Simulation summary

Q: What does DFT (r2SCAN) give for Ti5TaC6 in C2/m?
A: The cell volume per atom is 10.3 Å³ per atom.

Q: What does DFT (PBEsol) give for La7ThTa7SiO32 in P1?
A: The cell volume per atom is 13.1 Å³ per atom.

Q: What does DFT (r2SCAN) give for TiV3Ni12 in P4/mmm?
A: The cell volume per atom is 11.0 Å³ per atom.

Task: estimate the DFT (r2SCAN) result for Mn2CoGa in Imm2.
Answer: cell volume per atom 13.1 Å³ per atom

Q: What does DFT (PBEsol) give for Cu3Sb in P21/c?
A: The cell volume per atom is 15.9 Å³ per atom.

Q: What does DFT (r2SCAN) give for Ac2CuO4 in P4/nmm?
A: The cell volume per atom is 15.2 Å³ per atom.

In experiments on ZnS (R3m), the volume is 19.85 Å³/atom (15-layer polytype, diffraction).
Task: estimate the HSE06+D3 result for 15R-ZnS.
Answer: cell volume per atom 19.2 Å³ per atom

Q: What does r2SCAN+rVV10 give for Mg2Cd2TeS3 in Pmn2_1?
A: The cell volume per atom is 26.0 Å³ per atom.

Q: What does DFT (PBEsol) give for Zr3GaC2Sb in R3m?
A: The cell volume per atom is 16.6 Å³ per atom.

When Cd2Ta2O7 (Fd-3m) is measured, the volume is 12.71 Å³/atom (diffraction).
Q: What does r2SCAN+U give for pyrochlore Cd2Ta2O7?
A: The cell volume per atom is 12.8 Å³ per atom.

Q: What does hybrid DFT (HSE06) give for LiCu3BeSi2SeS6 in Cc?
A: The cell volume per atom is 17.9 Å³ per atom.

Task: estimate the DFT (r2SCAN) result for Mo26Sb in Im-3m.
Answer: cell volume per atom 15.8 Å³ per atom

Task: estimate the r2SCAN+rVV10 result for BiZnInOF6 in P2_1/c.
Answer: cell volume per atom 13.1 Å³ per atom

Q: What does r2SCAN+U give for Ca2Cu6FePt7O24 in P-1?
A: The cell volume per atom is 10.4 Å³ per atom.

Task: estimate the DFT (r2SCAN) result for V3AuC2 in P2/m.
Answer: cell volume per atom 11.3 Å³ per atom

Task: estimate the hybrid DFT (HSE06) result for In7Ga24IrO48 in P1.
Answer: cell volume per atom 11.3 Å³ per atom